crystal  space group  experimental value  method  atomic volume [A^3/atom]
Ag2HgSnTe4  I-42m  -  r²SCAN+rVV10  33.3
Cr(OH)Cl2  Fddd  -  r²SCAN+U  17.4
rock salt NaF  #225  volume = 12.49 Å³/atom (341 K, diffraction)  r²SCAN0  11.9
La$_{3}$Y$_{2}$Si$_{5}$  #63  -  DFT (r2SCAN)  24.3